DFT results

With r2SCAN+U, we obtain for Ac<sub>2</sub>CoScO<sub>6</sub> (C2/m, monoclinic) a mean atomic volume of 12.5 Å³/atom.
Calculations on Fe<sub>2</sub>HfSb (P6<sub>3</sub>/mmc, hexagonal) with r2SCAN meta-GGA yield a mean atomic volume of 16.3 Å³/atom.
With r2SCAN meta-GGA, we obtain for YTa6Sn6 (P6/mmm) a mean atomic volume of 21.1 Å³/atom.
Calculations on RbFeNbSe3 (P21/m) with r2SCAN meta-GGA yield a mean atomic volume of 24.7 Å³/atom.
Calculations on Li<sub>3</sub>PaPu<sub>2</sub>Se<sub>6</sub> (C2/m, monoclinic) with r2SCAN meta-GGA yield a mean atomic volume of 24.6 Å³/atom.
With r2SCAN meta-GGA, we obtain for Y<sub>8</sub>Ge<sub>3</sub>Se<sub>4</sub>S (R-3m, rhombohedral) a mean atomic volume of 24.4 Å³/atom.
Calculations on iridium trifluoride (C2/m, monoclinic) with r2SCAN+rVV10 yield a mean atomic volume of 13.3 Å³/atom. In experiments on IrF3 (R-3c), the volume is 12.13 Å³/atom (diffraction).
Calculations on VGa<sub>12</sub>Al<sub>6</sub> (R-3, rhombohedral) with r2SCAN meta-GGA yield a mean atomic volume of 17.5 Å³/atom.